First-principles data

DFT-PBEsol run on delta3-MoN, O_i (q = 0) center, 32-atom cell, N-rich growth conditions finished: formation energy = 4.37 eV
PBE+D3(BJ) run on CuInTe2 (space group P-4m2), 2D sheet, 1L nanosheet finished: electron affinity = 3.75 eV
PBE+D3(BJ) run on α-SnO, 2D sheet, 2 monolayers finished: calculated band gap = 1.04 eV [measured: SnO (P4/nmm): optical gap 4.2 eV (nanostructure, 1 layer, electron energy-loss onset)]
DFT-PBEsol run on Y2Sc2AlN5 (space group R3m), Ba substituting for Y (site 1 of 2), 1 in 6 finished: calculated widest gap near the Fermi level = 0.573 eV, calculated gap between filled and empty levels = 0.000 eV
PET-MAD-S 1.6 (machine-learned potential) run on Cs2PbSnBrCl5 (space group I4mm) finished: volume = 36.3 Å³ per atom
DFT-PBE run on (010) LiInSe2 surface (space group Pna2_1), 8.6 Å thin film finished: calculated band gap = 1.85 eV [measured: bulk LiInSe2 (orthorhombic, Pna21): band gap 2.86 eV (direct)]
WC run on (001) β-SnTe surface, 12.6 Å thin film finished: ionization potential = 4.06 eV
DFT-PBEsol run on CdBe3SSe3 (space group R3m), Cd_S (q = 0) center, periodic cell with 32 atoms (remark: doubtful) finished: net spin moment of the cell = 1.998 μB
DFT-PBE run on AuCrS2 (space group R-3m) finished: formation energy = -0.52 eV per atom
DFT-PBEsol run on (001) TiW surface (space group P2_1/m), 15.4 Å thin film finished: density of states within about 0.2 eV of the Fermi level = 1.336 states/eV per atom
DFT-PBEsol run on Na2Au3, (100) film, about 7 Å thick, with Pd for the outermost Au (remark: doubtful) finished: density of states within about 0.2 eV of the Fermi level = 0.540 states/eV per atom
DFT-PBEsol run on Pb3ZrTi2O9 (space group Pm) finished: lattice constant a = 5.785 Å, lattice constant b = 3.967 Å, lattice constant c = 8.937 Å
DFT-PBEsol run on LaNi2As2 (space group I4/mmm), (101) surface, 3.8 Å film finished: work function = 4.49 eV
DFT-PBE run on ordered Mg0.5Zn0.5F2 (space group Cmmm) finished: mean electron effective mass = 0.51 electron masses
r²SCAN+D3(BJ) run on TiTaSi4 (space group Amm2), neutral Ta-on-Ti antisite, 30-atom cell finished: density of states within about 0.4 eV of the Fermi level = 0.384 states/eV per atom
DFT-PBE run on LiPt, film with its surfaces parallel to the (11-20) planes, ca. 8 Å thick finished: work function = 3.82 eV
RPBE run on (0001) α-Zr surface (space group P6_3/mmc), 12.8 Å thin film finished: density of states within about 0.2 eV of the Fermi level = 1.313 states/eV per atom
AM05 run on HfSSe, 2D sheet finished: electron affinity = 5.12 eV
DFT-PBEsol run on In, film with its surfaces parallel to the (001) planes, thickness ~12 Å, Au replacing the outermost In atoms finished: work function = 3.88 eV
DFT (r2SCAN) run on ordered Ge0.9Si0.1 (space group I-4m2), Al_Si center, 1 of 5 replaced finished: calculated widest gap near the Fermi level = 0.540 eV, calculated gap between filled and empty levels = 0.000 eV
DFT-PBEsol run on TiPdSi2 (space group Pmc21) finished: density of states within about 0.2 eV of the Fermi level = 0.430 states/eV per atom
LAK run on ordered MgS0.5Se0.5 (space group P-4m2), S_i (q = 0) center, pure-element reservoirs, 32-atom supercell (remark: doubtful: it includes the strain energy of another functional's geometry) finished: formation energy = 1.27 eV
DFT-PBE run on L10 NiZn (space group P4/mmm), (110) surface, 3.8 Å film (remark: doubtful) finished: density of states within about 0.2 eV of the Fermi level = 0.530 states/eV per atom
DFT (r2SCAN) run on ordered Ga0.5Al0.5As0.5P0.5 (space group Cm) finished: formation energy = -0.59 eV per atom